Calculations on 4H-ZnS (space group P63mc) (at 7.5 GPa) with DFT-LDA yield a volume of 17 Å³/atom. Experiment gives ZnS (4-layer polytype, P63mc) at ambient pressure a volume of 19.81 Å³/atom (diffraction). With r2SCAN meta-GGA, we obtain for As3 Co4 Ni4 P1 (space group I4mm, no. 107) a volume of 12 Å³/atom. Calculations on ordered InP$_{0.25}$Sb$_{0.75}$ (space group P3m1, no. 156) with HSE06 hybrid DFT yield a volume of 33 Å³/atom. Calculations on C1 Si5 (space group P$\bar{6}$m2, no. 187) (-1% [1$\bar{1}$00] uniaxial strain) with HSEsol yield a volume of 16 Å³/atom. With HSE06 hybrid DFT, we obtain for In2Al2N3As (space group Pmm2) a volume of 15 Å³/atom. Calculations on Ge1 O4 Ti1 (space group I$\bar{4}$m2, no. 119) with r2SCAN meta-GGA yield a volume of 11 Å³/atom. Calculations on F6 Li1 V1 (space group C2/m, no. 12) (+1.2% [001] uniaxial strain) with PET-OMAD-S (machine-learned potential) yield a volume of 14 Å³/atom. With DFT (PBEsol), we obtain for marshite (CuI) (under 2 GPa pressure) a volume of 25 Å³/atom. As measured, CuI (F-43m) at ambient pressure has a volume of 27.74 Å³/atom (diffraction).